DFT results

crystal & symmetry & case & experiment & method & remark & result \\
\hline
La₃AsS₂ & #71 & - & - & r²SCAN & - & formation energy -2.28 eV/atom \\
Sn₆SiO₈ & #216 & at 5 GPa & - & HSE06 & - & calculated smallest direct gap 2.061 eV \\
CsLiCdSe₂ & #119 & - & - & PET-OMat-S (machine-learned potential) & - & formation energy -1.07 eV/atom \\
VSeBr & #11 & at 2 GPa & - & r²SCAN+D3(BJ) & - & largest spin moment on one atom 1.946 μB \\
half-Heusler TaRuSb & - & +3.6% uniaxial strain along [001] & - & PBEsol on HSE06 bands+SOC & - & hole mobility at 300 K (mean over directions) 97.26 cm²/(V s); hole mobility at 300 K (along the stress) 118.9 cm²/(V s); hole mobility at 300 K (across the stress, on average) 86.41 cm²/(V s) \\
Y₂Ag₃ & #139 & - & - & r²SCAN & without LO-TO splitting & highest zone-center phonon 157 cm-1 \\
ReTiB₂ & #38 & - & - & r²SCAN & - & volume 9.9 Å³/atom \\
HInSe₂ & #160 & - & - & GGA-PBEsol & - & formation energy -0.27 eV/atom \\
Zn₂Al₂O₅ & #46 & - & - & SevenNet-l3i5 (machine-learned potential) & - & lowest optical phonon at the zone centre (negative if imaginary) -85.40 cm⁻¹ \\
ordered In₀.₂₅Ga₀.₅Al₀.₂₅As₀.₂₅Sb₀.₇₅ & #8 & - & - & HSE06 & - & calculated band gap 0.97 eV \\
Ca2Cu4Te3Se & Cm & - & - & r²SCAN & without LO-TO splitting & highest zone-center phonon 202 cm-1 \\
CoAl₂ & #225 & - & - & PBEsol+DMFT & - & largest lasting moment of a d shell in the paramagnet 0.120 μB; largest instantaneous moment of a d shell 1.305 μB; mass enhancement of the quasiparticles 1.253 \\
MnAl & P4/mmm & at 5 GPa & - & rVV10 & - & magnetic moment 0.90 μB/atom \\
ordered Hf₀.₅Zr₀.₅RhSb & #160 & - & - & LAK & - & formation energy -1.04 eV/atom \\
CdSiF₆ & #148 & +1% biaxial strain in the (10-10) plane & - & HSE06 & - & calculated smallest direct gap 7.561 eV; energy relative to the unstrained cell 0.512 meV/atom; mean in-plane stress, positive in tension 0.615 GPa \\
Ta₂Si & #140 & - & - & vdW-DF-C09 & - & volume 15.9 Å³/atom \\
CoAlSi & P21/m & - & - & r²SCAN-L & - & calculated band gap 0.00 eV \\
ordered CsPbCl₂.₅Br₀.₅ & #38 & - & - & BEEF-vdW & - & hole mass (harmonic mean over directions) 0.311 m_e \\
Ca₂CuZnO₄ & #123 & - & - & SevenNet-l3i5 (machine-learned potential) & - & volume 15.2 Å³/atom \\
Mo₄Al₃Pt & #42 & - & - & HSE06 & - & density of states within about 0.2 eV of the Fermi level 0.375 states/eV per atom \\
SrIrSi & P4/nmm & - & - & GGA-PBEsol & - & resistivity times mean free path, ρλ (in the basal plane) 22.20 10⁻¹⁶ Ω m²; resistivity times mean free path, ρλ (along c) 13.72 10⁻¹⁶ Ω m²; Poisson's ratio (Hill average) 0.159; longitudinal speed of sound in a polycrystal 3.573 km/s; transverse speed of sound in a polycrystal 2.275 km/s; elastic Debye temperature 261.4 K \\
ZnSe & R3m & -2% biaxial strain in the (0001) plane & unstrained ZnSe (F-43m): volume = 22.76 Å³/atom (diffraction) & LC-ωPBE & - & volume 21.4 Å³/atom \\
BaAsO₃ & #225 & - & - & SevenNet-l3i5 (machine-learned potential) & - & volume 13.7 Å³/atom \\
rhombohedral KNbO₃ & #160 & - & - & HSE06 & - & calculated band gap 3.90 eV \\